Task: estimate the SCAN result for InBN2 (space group P3m1).
Answer: heat of formation 0.1 eV/atom

Task: estimate the PBEsol result for BeNi (space group Pm-3m).
Answer: volume per atom 9 Å³ per atom

Q: What does rev-vdW-DF2 give for ordered VW0.5Mo0.5S4 (space group P-6m2)?
A: The a-axis length is 3.165 Å, the unit-cell parameter c is 24.19 Å, the density ρ is 5.050 g cm⁻³ and the mean nearest-neighbour distance is 2.381 Å.

Task: estimate the PET-OMat-S (machine-learned potential) result for Cd2AsCl (space group P3m1).
Answer: c44 4.86 GPa, Voigt-Reuss-Hill Poisson ratio ν_VRH 0.348, isotropic aggregate VP 2.786 km/s, transverse sound velocity vt of the polycrystalline aggregate 1.344 km/s and Debye temperature from elastic constants 142.8 K

Q: What does r²SCAN give for ordered Zr0.5Ti0.5Si (space group Pmn21) ([010] axis strained uniaxially by -4.5%)?
A: The strain-induced change in total energy is 20.37 meV atom⁻¹ and the uniaxial tensile stress (negative in compression) is -8.730 GPa.

Q: What does LDA give for Fe2PtNi (space group Pmmm)?
A: The net magnetic moment μ is 1.5 μ_B/atom.

Q: What does PBE give for TaSiC2 (space group P3m1) (biaxial ε∥ = +0.75%, (0001) plane)?
A: The a-axis length is 3.246 Å, the unit-cell parameter c is 10.97 Å, the density ρ is 7.736 g cm⁻³, the mean nearest-neighbour distance is 1.980 Å, the shortest Ta–neighbor distance in the first coordination shell is 2.036 Å and the d_max from Ta to its first coordination shell is 2.179 Å.

Task: estimate the PBEsol result for Fe4Co3Ni (space group Pmm2) (+2% biaxial strain in the (010) plane).
Answer: d_max from Ni to its first coordination shell 2.544 Å and strain perpendicular to the (010) plane -1.356 %

Task: estimate the PBEsol result for ordered Cd0.5Zn0.5O (space group P3m1) (biaxial ε∥ = -1.5%, (0001) plane).
Answer: a-axis length 3.329 Å, unit-cell parameter c 5.718 Å, density ρ 6.349 g cm⁻³, mean nearest-neighbour distance 2.010 Å, shortest O–neighbor distance in the first coordination shell 1.932 Å and d_max from O to its first coordination shell 2.186 Å

Q: What does MEAM (force field) give for MnNi3 (space group Pm-3m) (biaxial ε∥ = -1.6%, (110) plane)?
A: The strain-induced change in total energy is 5.559 meV atom⁻¹ and the average in-plane stress (tensile positive) is -4.981 GPa.

Q: What does optB88-vdW give for Mn2Ni4CdSi (space group R-3m)?
A: The mean density of states in a window of roughly ±0.2 eV centred on EF is 0.634 states/eV per atom, the spin polarisation of the electronic states near the Fermi level is -17.57 % and the highest spin magnetic moment among all atomic sites is 3.259 Bohr magnetons.

Task: estimate the GW (G₀W₀@PBE) result for α-Al2O3.
Answer: calculated Eg 8.8 eV
In experiments on it, the band gap is 9.0 eV.

Task: estimate the MACE-MPA-0 (machine-learned potential) result for Cu2GeHfO4 (space group P-3m1).
Answer: G_VRH 31.65 GPa, E_Hill 87.83 GPa, c11 174.1 GPa, c12 72.70 GPa, c13 111.5 GPa and c33 298.9 GPa

Task: estimate the r²SCAN result for purple plague (AuAl2) (space group Fm-3m) (at 10 GPa).
Answer: mean density of states in a window of roughly ±0.2 eV centred on EF 0.279 states/eV per atom and Fermi-surface average of vF 11.38 10⁵ m/s

Q: What does MACE-MPA-0 (machine-learned potential) give for TiSnSi2O8 (space group P3) (under 3 GPa)?
A: The volume per atom is 18 Å³ per atom.

Q: What does r²SCAN give for GeBi2S2Te2 (space group Cm)?
A: The me* is 0.17 m_0.

Task: estimate the r²SCAN result for Mo2Re2ZnAl (space group Cm).
Answer: mean density of states in a window of roughly ±0.2 eV centred on EF 0.532 states/eV per atom

Q: What does PBE give for CdMnAsCl (space group R3m) (biaxial ε∥ = -1%, (10-10) plane) (remark: not the ground state)?
A: The strain perpendicular to the (10-10) plane is 1.284 %.

Task: estimate the r2SCAN+D3(BJ) result for rock-salt ZnO (space group Fm-3m).
Answer: heat of formation -1.5 eV/atom
In experiments on ZnO (P63mc), the formation enthalpy is -1.8 eV/atom (298 K).

Task: estimate the MACE-MPA-0 (machine-learned potential) result for B2 PdAl (space group Pm-3m) ((110)-plane biaxial strain: +1%, cell clamped out of plane).
Answer: lowest optical-branch frequency at the BZ center (negative for an imaginary mode) 188.1 cm^-1

Task: estimate the r²SCAN result for a free-standing 2D crystal of ZrNCl (both in-plane lattice constants changed by +1.2%).
Answer: ionization energy 6.8 eV

Q: What does r²SCAN give for elpasolite-type Cs2AgInF6 ([001] axis strained uniaxially by -3%)?
A: The density ρ is 5.426 g cm⁻³, the mean nearest-neighbour distance is 2.328 Å, the shortest Ag–neighbor distance in the first coordination shell is 2.315 Å, the d_max from Ag to its first coordination shell is 2.489 Å and the mean transverse strain ε_trans is 1.167 %.

Q: What does r²SCAN give for InSnTe2 (space group P4/mmm)?
A: The a-axis length is 4.465 Å, the unit-cell parameter c is 6.284 Å, the density ρ is 6.477 g cm⁻³, the mean nearest-neighbour distance is 3.142 Å, the shortest Te–neighbor distance in the first coordination shell is 3.142 Å and the d_max from Te to its first coordination shell is 3.157 Å.

Task: estimate the LDA result for Fe2CoNi (space group P4/mmm) (biaxial ε∥ = +1%, (001) plane).
Answer: a-axis length 2.438 Å, unit-cell parameter c 6.818 Å, density ρ 9.399 g cm⁻³, mean nearest-neighbour distance 2.409 Å, shortest Co–neighbor distance in the first coordination shell 2.399 Å and d_max from Co to its first coordination shell 2.438 Å

Q: What does HSE06 give for a sheet of ScSb3Te6 (remark: doubtful)?
A: The ionization energy is 5.5 eV.

Q: What does HSE03 give for SbFeO3 (space group R3c)?
A: The calculated Eg^dir is 2.631 eV and the highest spin magnetic moment among all atomic sites is 4.105 Bohr magnetons.

Q: What does SevenNet-0 (machine-learned potential) give for WMnZnAl9 (space group P-6m2)?
A: The volume per atom is 16 Å³ per atom.

Q: What does GFN1-xTB (tight binding) give for ordered Si0.125Ge0.875 (space group Pmm2) ([100]–[010] shear strain: +2.25%)?
A: The lowest optical-branch frequency at the BZ center (negative for an imaginary mode) is 60.47 cm^-1.

Q: What does r²SCAN give for fluorite-type NiSi2 ([001] axis strained uniaxially by +3%)?
A: The mean density of states in a window of roughly ±0.2 eV centred on EF is 0.271 states/eV per atom, the Fermi-surface average of vF is 6.718 10⁵ m/s, the strain-induced change in total energy is 3.265 meV atom⁻¹ and the uniaxial tensile stress (negative in compression) is 2.798 GPa.

Task: estimate the PET-OMat-S (machine-learned potential) result for Pb2SbBr (space group P3m1) (biaxial ε∥ = +0.75%, (0001) plane).
Answer: strain-induced change in total energy 0.588 meV atom⁻¹ and average in-plane stress (tensile positive) 0.296 GPa

Q: What does r²SCAN give for ordered Sn0.125Si0.875 (space group P3m1) ((0001)-plane biaxial strain: +2%, cell clamped out of plane)?
A: The strain-induced change in total energy is 11.15 meV atom⁻¹ and the average in-plane stress (tensile positive) is 3.986 GPa.

Task: estimate the PBE result for ordered W0.5Mo0.5Co3 (space group P4/mmm).
Answer: calculated Eg 0.0 eV